Formula; Symmetry; Case; Method; Remark; Result; experiment
Ta2NbCo9; P-3m1; -; PBEsol; -; DOS near E_F (about ±0.4 eV) 1.114 states/eV per atom; -
NbLiO2; Cmcm; -1% biaxial strain in the (11-20) plane; HSE06; -; "calculated largest energy gap near the Fermi level 2.461 eV; calculated HOMO-LUMO energy gap ΔE_HL 2.306 eV"; -
CrSi2; I4/mmm; Re replacing Cr, on 1 of 9 sublattice sites; vdW-DF; -; DOS near E_F (about ±0.4 eV) 0.154 states/eV per atom; -
TiGeSi; C2/c; (010) surface, 16.7 Å film; MACE-MPA-0 (machine-learned potential); -; γ_surf 1.45 J/m^2; -
HfWC; -; (11-20) film, about 8 Å thick; r2SCAN; -; work function 3.48 eV; -
1T-TiTe2; P-3m1; -; PBE+D3(BJ); -; "cell length a 3.696 angstrom; lattice parameter c 6.370 angstrom; density 6.677 g/cm³; average nearest-neighbor distance 2.748 angstrom; average layer-to-layer distance 6.370 angstrom"; a = 3.764 Å (CdI2 type, X-ray diffraction), density = 6.28 g/cm³
Cr3MoB4; Amm2; -; r2SCAN; -; DOS near E_F (about ±0.4 eV) 0.569 states/eV per atom; -
Ga4ScYN6; Cm; C replacing N (site 3 of 4), 16.7% C-doped; PBE; doubtful; "total magnetization of the cell 0.265 μ_B; maximum local spin moment 0.091 μ_B"; -
NiTi3Si4; Pm; neutral Si vacancy (next to 2 Ni, 2 Si and 5 Ti), 32 atoms/cell; r2SCAN; doubtful: the average over energy may be far from the value at the Fermi level itself, and can even change the other way; DOS near E_F (about ±0.4 eV) 0.515 states/eV per atom; -
Ga3P2As; P3m1; (11-20) slab, 5.8 Å thick film; LDA; -; calculated energy gap 0.29 eV; -
zinc-blende GaAs; F-43m; -; PET-OMat-S (machine-learned potential); -; volume per atom 23.8 Å3/atom; volume = 22.59 Å³/atom (diffraction)
Al2CuIr; P6_3mc; (10-10) slab, 7.2 Å thick film; revPBE; -; DOS near E_F (about ±0.2 eV) 0.492 states/eV per atom; -
BiInSbAsSeTe5; Pm; -; LDA; doubtful: it includes the strain energy of another functional's geometry; E_form -0.18 eV atom⁻¹; -
MgHgSe2; R3m; (11-20) surface, 8.6 Å film; r²SCAN+D3(BJ); doubtful: it includes the strain energy of another functional's geometry; γ_surf 0.45 J/m^2; -
2H-WS2; P63/mmc; sheet, 1 layer; LDA; -; energy of cleavage 0.20 J/m^2; -
delafossite CoPdO2; R-3m; (11-20) slab, 5.7 Å thick film; LDA; -; DOS near E_F (about ±0.2 eV) 0.769 states/eV per atom; -